Computed values

Q: What does HSE12s give for BaAg3Si (space group R3m)?
A: The volume is 24.4 Å³ per atom.

Q: What does DFT (r2SCAN) give for tantalum vanadium molybdenum phosphide (TaV2MoP4) (space group Pmm2, #25)?
A: The volume is 14.2 Å³ per atom.

Task: estimate the r²SCAN+SOC result for indium aluminum antimonide (In5AlSb6) (space group P3m1, #156).
Answer: volume 34.2 Å³ per atom

Task: estimate the DFT (r2SCAN) result for silver iron bromide (Ag2FeBr4) (space group Cmmm, #65).
Answer: volume 26.5 Å³ per atom

Task: estimate the DFT-PBEsol result for Ga2 Ge2 O8 Sr1 (space group P-3, #147).
Answer: volume 15.2 Å³ per atom
In experiments on Ga2 Ge2 O8 Sr1 (P21/c), the volume is 14.68 Å³/atom (diffraction).

Task: estimate the MS0 result for Mg3Cd3Pt4Au2 intermetallic (space group I4/mmm, #139).
Answer: volume 16.5 Å³ per atom

Task: estimate the DFT-PBEsol result for LiInTe2 (space group P3m1).
Answer: volume 29.1 Å³ per atom

Q: What does PET-OMat-S (machine-learned potential) give for Au4Al3 (space group I4/mmm)?
A: The volume is 16.9 Å³ per atom.